Calculated properties

At the DFT (r2SCAN) level, the (111) surface plane of Sn in Fm-3m (8.4 Å film) shows a density of states within about 0.2 eV of the Fermi level of 0.437 states/eV per atom.
At the DFT-PBE level, a neutral Sb-site vacancy in breithauptite (NiSb) in P63/mmc (48-atom cell) shows a mean outward shift of the defect site's first shell of neighbours of 0.049 Å and a largest shift of a host atom of 0.105 Å.
According to DFT (LDA), B-site Si (next to 3 As and 1 Sb) in B2AsSb in R3m (1 in 14) has a lattice constant a of 3.548 Å, a lattice constant c of 17.36 Å, a mean distance from the doped site to its 4 nearest neighbours of 2.400 Å and a change in volume per atom of 3.141 %.
At the r2SCAN+rVV10 level, cassiterite (SnO2) shows a theoretical widest gap near the Fermi level of 1.315 eV and a theoretical gap between filled and empty levels of 1.315 eV. Experiment gives it a band gap of 3.8 eV (rutile, powder, UV-vis-NIR diffuse reflectance).
According to DFT-PBEsol, the (010) surface plane of CoNiGeSi in Pmn21 (5.3 Å film) has a density of states within about 0.2 eV of the Fermi level of 1.033 states/eV per atom.
According to DFT (r2SCAN), Hf substituting for W (site 1 of 2) in W3MoSi8 in P2/m (1 in 6) has a density of states within about 0.4 eV of the Fermi level of 0.214 states/eV per atom.
At the DFT-PBE level, Ag substituting for Bi in Cu3Sn2Bi in P-3m1 (1 in 6) shows a density of states within about 0.4 eV of the Fermi level of 0.362 states/eV per atom.
At the PBE+D3(BJ) level, a freestanding sheet of VSeTe in P-3m1 (2 layers) shows a largest spin moment on one atom of 0.831 μB.
According to rev-vdW-DF2, In2TeSe in P63mc has a lowest optical phonon at the zone centre (negative if imaginary) of 18.56 cm⁻¹.
According to PBE+D3(BJ), a freestanding sheet of BiSb3Te6 in Pm (1 layer) has a cleavage energy of 0.5 J/m2.
At the DFT (r2SCAN) level, Mg5Zn2O7 in C2/m shows a volume of 9 Å³/atom.
At the DFT-PBEsol level, PbSnSSe in R3m shows a formation energy of -0.5 eV/atom.